Simulation summary

With r²SCAN, we obtain for rhombohedral Al₂CaBa₂O₆ (R3̄m, rhombohedral) an E_form of -3.20 eV atom⁻¹. With r²SCAN, we obtain for scheelite-type YAsO4 (I41/a) a net magnetization of 0.00 μB/atom. Calculations on a cubic In₃S₄(1 1 1) slab (Fd3̄m, cubic) with r2SCAN+rVV10 yield a specific surface energy of 0.16 J m-2. Calculations on GaAl3As4 (P-43m) with r²SCAN yield a κ_lat along the a axis at 300 K from the phonon Boltzmann equation in r2SCAN of 48.58 W/mK, a lattice thermal conductivity along the b axis at 300 K (BTE, r2SCAN) of 48.58 W/mK, a c-axis κ_lat at 300 K from first-principles Boltzmann transport (r²SCAN) of 48.58 W/mK, a κ-weighted median phonon MFP (r2SCAN, BTE, 300 K) of 297.7 nm, an isotopically pure average lattice thermal conductivity at 300 K (r2SCAN, BTE) of 49.37 W/mK and a four-phonon (4ph) share of scattering among the phonons responsible for heat transport at 300 K from the Peierls–Boltzmann equation in r2SCAN of 11.2 %. With r²SCAN, we obtain for hexagonal UKS₃ (P6₃/mmc, hexagonal) a V/N of 30.0 Å³ per atom. With HISS, we obtain for Cd8SbAsP2I4 (C2) a band gap calculated with HISS of 2.11 eV and a calculated Eg^dir − Eg (HISS) of 0.00 eV. Calculations on trigonal MoW₃B₄Se₁₁S (P3̄m1, trigonal) with r2SCAN+rVV10 with the gap of HSE06, with independent particles yield a maximum refractive index over all polarization directions at a wavelength of 1550 nm of 3.41. With r²SCAN, we obtain for Ti3Nb2CN4 (P-3m1) a net magnetization of 0.00 μB/atom. Calculations on In2Al3Sb5 (C2221) with r2SCAN+rVV10 yield a shear modulus μ of 28 GPa and an E-modulus of 71 GPa. Calculations on cubic W₇Ti (Im3̄m, cubic) with r²SCAN yield an E_form of -0.06 eV atom⁻¹. With r²SCAN, we obtain for an orthorhombic Ba₂Si₃Te₂O₁₂(1 1 1) slab (Fdd2, orthorhombic) (remark: may be polar) a specific surface energy of 0.84 J m-2. Calculations on an orthorhombic CoReTb(1 1 1) slab (Cmcm, orthorhombic) with r²SCAN yield a workfunction of 3.06 eV. Calculations on cubic Zn₃Ag (Pm3̄m, cubic) with r²SCAN yield a vF (rms) of 13.98 10⁵ m/s, an ωp (E ∥ a) of 9.41 eV, an intraband plasma frequency for b-axis polarisation of 9.41 eV and a plasma frequency ωp along c of 9.41 eV. With HSE, we obtain for RbNbO3 (R3m) a calculated energy gap of 4.01 eV. Calculations on hexagonal GaInHf₄C₂ (P6̄m2, hexagonal) (spin-orbit: if heavy) with Ziman's formula (on r2SCAN's electron-phonon coupling, with PBEsol's spin-orbit correction) yield a (1/ρ)(dρ/dT) of the phonon-limited resistivity at 300 K in r2SCAN with any SOC correction of 0.377 % per K. Calculations on tetragonal Zn₃MgTe₄ (I4̄2m, tetragonal) with strained cells' stresses (r2SCAN+rVV10) yield an input longitudinal modulus for the AMSET calculation of 76 GPa. Calculations on the (001) surface of PbPt2S3 (P41212) with r²SCAN yield a specific surface energy of 0.66 J m-2. Calculations on rhombohedral ZnHgBr₄ (R3̄m, rhombohedral) (wavelength: 355, thickness: 2000, diameter: 50, bias: 3, gap: HSE06, bands: semilocal) with a photodiode's simulation (drift-diffusion, with HSE06's gap and AMSET on r2SCAN's bands) yield a photodetector bandwidth of 0.46 GHz, a quantum efficiency at a wavelength of 355 nm of 63 %, a bandwidth × quantum efficiency of 0.29 GHz and a saturation current density J_sat of 114.3 A/cm². With r²SCAN, we obtain for rhombohedral LuGdO₃ (R3c, rhombohedral) a net magnetization of 0.00 μB/atom. With r²SCAN, we obtain for MoO3 (P21) a V/N of 13.4 Å³ per atom. Experiment gives MoO3 (Pnma) a volume of 12.68 Å³/atom (293 K, diffraction). With r²SCAN, we obtain for the (30-31) surface of IrB (P-6m2) a specific surface energy of 2.10 J m-2. With r²SCAN, we obtain for Sr3SnS4 (R-3m) a ρ_calc of 3.91 g/cm³, a formation energy with respect to competing phases of 52 meV atom⁻¹ and a cohesive energy of 4.48 eV atom⁻¹. With r²SCAN, we obtain for MnCoZn2 (Immm) an E_form of -0.14 eV atom⁻¹. With r²SCAN, we obtain for La4Ti2W7O27 (P321) (remark: the magnetic order is undecided) a highest magnetic moment on any atom of 0.25 μB, a Js of 0.00 T, a magnitude of the spin polarization at the Fermi level of 0.00 % and an energy change from FM to the most stable non-FM ordering of -0.8 meV per magnetic atom.